RePt3 (space group P63/mmc); MS1; atomic volume 14.7 Å³/atom
Hf4ZrSe8Te2 (space group P3m1), at 4 GPa; r2SCAN+rVV10; atomic volume 24.0 Å³/atom
VCo4Ga3 (space group Cmcm); SevenNet-0 (machine-learned potential); atomic volume 12.0 Å³/atom
BaZnPb2 (space group I4/mmm); MACE-MPA-0 (machine-learned potential); atomic volume 31.2 Å³/atom
VNi2Ga (space group P21/m); r2SCAN meta-GGA; atomic volume 11.9 Å³/atom [measured: VNi2Ga (Fm-3m): volume = 12.23 Å³/atom (diffraction)]
K2CdGeSe3S (space group Cmm2); PET-OMat-S (machine-learned potential); atomic volume 28.3 Å³/atom
AuCoO2 (space group P63/mmc); r2SCAN meta-GGA; atomic volume 10.9 Å³/atom
C16H4Cl4N4 (space group P-1); r2SCAN+D3(BJ)-ATM; atomic volume 12.7 Å³/atom [measured: volume = 12.89 Å³/atom (296 K, diffraction)]
C20H10N2 (space group P-1); HSE06+D3(BJ); atomic volume 10.1 Å³/atom [measured: volume = 10.24 Å³/atom (100 K, diffraction)]
Zr5Cu3 (space group P4/mmm), +0.5% biaxial strain in the (001) plane; MACE-MPA-0 (machine-learned potential); atomic volume 19.1 Å³/atom
C2H5F6N2Bi (space group P21/c); r2SCAN+D3(BJ); atomic volume 11.2 Å³/atom
LuI3O9 (space group P21/c); HSE06 hybrid DFT; atomic volume 15.8 Å³/atom
HgCd3Se4 (space group R3m); HSE06 hybrid DFT; atomic volume 29.2 Å³/atom
Cs2Rb2KCuSb2 (space group R-3m), +1% biaxial strain in the (10-10) plane; MACE-MPA-0 (machine-learned potential); atomic volume 42.1 Å³/atom
MgAl2GeO6 (space group P-3m1), -1.6% biaxial strain in the (0001) plane; HSE06+D3; atomic volume 10.3 Å³/atom
NbCo2Ir (space group Fm-3m); GGA-PBEsol; atomic volume 12.9 Å³/atom
SnPtS2Te2 (space group Imm2), -1% uniaxial strain along [010]; PET-OMAD-S (machine-learned potential); atomic volume 25.3 Å³/atom
Ta5Pd2 (space group I4/mmm), +2.4% uniaxial strain along [100]; EAM (force field); atomic volume 17.6 Å³/atom
Ba3BiAs4 (space group Immm), +1.5% uniaxial strain along [001]; HSE06 hybrid DFT; atomic volume 33.9 Å³/atom
W5SiN6 (space group P3m1); HSE06 hybrid DFT; atomic volume 11.1 Å³/atom
Bi4SnTe4 (space group C2/m); PET-OMat-S (machine-learned potential); atomic volume 35.8 Å³/atom
IrRuZnGa (space group F-43m), +2% biaxial strain in the (110) plane; r2SCAN meta-GGA; atomic volume 13.9 Å³/atom
ScTe4 (space group P4/mcc); OFR2; atomic volume 30.7 Å³/atom
Ta2TiSi3C6 (space group P3m1); GGA-PBEsol; atomic volume 11.9 Å³/atom
cubic CaSiO3 perovskite; WC; atomic volume 9.2 Å³/atom [measured: CaSiO3 (P-1): volume = 13.26 Å³/atom (diffraction)]
BF2 (space group P21/c), at 0.5 GPa; rev-vdW-DF2; atomic volume 12.5 Å³/atom [measured: BF2 (P21/c) at ambient pressure: volume = 14.07 Å³/atom (diffraction)]
Pd2CdAuZn (space group Cmcm); PET-OMat-S (machine-learned potential); atomic volume 16.5 Å³/atom
SnSiGe2 (space group Amm2); WC; atomic volume 25.3 Å³/atom
CdTiN2 (space group I41/amd); GGA-PBEsol; atomic volume 11.3 Å³/atom
TaV5C4 (space group P4/m); GGA-PBEsol; atomic volume 9.6 Å³/atom
Pd6Se (space group R-3m), +2% uniaxial strain along [1-100]; PET-OMat-S (machine-learned potential); atomic volume 15.7 Å³/atom
BaFe4O7 (space group P63/m), +2.25% uniaxial strain along [1-100]; MACE-MPA-0 (machine-learned potential) (remark: not the ground state); atomic volume 14.2 Å³/atom [measured: unstrained BaFe4O7 (P63/m): volume = 13.27 Å³/atom (diffraction)]